Calculated properties

HgCd4SSe4 [R3m, rhombohedral], +0.8% isotropic strain within the (0001) plane | DD-r2SCANH | computed direct gap Eg,dir: 1.139 eV
SnMg2SiAs4 [I-4, tetragonal], lattice parameters set to Cd2SnSiAs4 values | HSE06 | computed direct gap Eg,dir: 1.711 eV
K2TeBr3Cl3 [Cm, monoclinic], lattice parameters set to Rb2TeBr3Cl3 values | HSE06 | computed direct gap Eg,dir: 3.398 eV
GaZnRbBr6 [P312, trigonal], lattice parameters set to RbZnInBr6 values | HSE06 | computed direct gap Eg,dir: 3.644 eV
SrLuAuSTe2 [Cmcm] | PBE0 | computed direct gap Eg,dir: 2.190 eV
Ga2AgAsSe2 [I-4m2, tetragonal] | r2SCAN | computed direct gap Eg,dir: 0.352 eV
AlKSeTe [I212121, orthorhombic], +3.6% axial strain in the [010] direction | HSE06 | computed direct gap Eg,dir: 3.242 eV | elastic strain energy: 4.862 meV/atom | uniaxial stress σ (positive in tension): 1.321 GPa
Zn2Cd3MgSe6 [P3m1, trigonal], +0.8% isotropic strain within the (11-20) plane | SCAN | computed direct gap Eg,dir: 1.168 eV
KPtO6I [P312], +1.5% biaxial strain in the (11-20) plane | HSE06 | computed direct gap Eg,dir: 3.843 eV
BeLiSb [F-43m, cubic] | LDA | computed direct gap Eg,dir: 1.904 eV
M-YTaO4 [C2/c], at 4.5 GPa | LDA | computed direct gap Eg,dir: 4.191 eV [measured: YTaO4 (C2/c) at ambient pressure: band gap 5.0 eV (transmittance)]
NiScAs [F-43m, cubic], -1% isotropic strain within the (001) plane | HSE06 | computed direct gap Eg,dir: 1.641 eV
Sr2Sb2O7 [Imma], -0.8% biaxial strain in the (001) plane | r2SCAN+D4 | computed direct gap Eg,dir: 2.771 eV
CsClF2 [R-3m, rhombohedral] | MS1 | computed direct gap Eg,dir: 4.463 eV
Pb3Sn3Se2Te4 [C2/m], +3% biaxial strain in the (010) plane, other dimensions held | HSE06 | computed direct gap Eg,dir: 0.670 eV
CuLaS2 [P3m1, trigonal], under 2 GPa | r2SCAN | computed direct gap Eg,dir: 2.196 eV
lithium hydride (LiH) [R3m, rhombohedral], -4.5% isotropic strain within the (0001) plane | TPSSh | computed direct gap Eg,dir: 4.379 eV | elastic strain energy: 19.51 meV/atom | avg. in-plane stress (+ = tension): -7.129 GPa
Ga8As7Sb [P-4m2], on the lattice of In8As7Sb | r2SCANh | computed direct gap Eg,dir: 0.157 eV
InGaK2O4 [P2/m, monoclinic] | HISS+SOC | computed direct gap Eg,dir: 5.322 eV
AgBaNaGeSe4 [I-4, tetragonal] | HISS | computed direct gap Eg,dir: 2.378 eV | hole effective mass (harmonic mean over directions): 0.816 mₑ
ThRbCsGeS4 [P2/m, monoclinic] | r2SCAN+SOC | computed direct gap Eg,dir: 2.339 eV
CsMgBeBr5 [P1], on the lattice of CsMgBeCl5 | r2SCAN | computed direct gap Eg,dir: 5.276 eV
RaPbSeO6 [P312] | HISS | computed direct gap Eg,dir: 3.742 eV
KLuRuH6 [F-43m] | vdW-DF2 | computed direct gap Eg,dir: 2.389 eV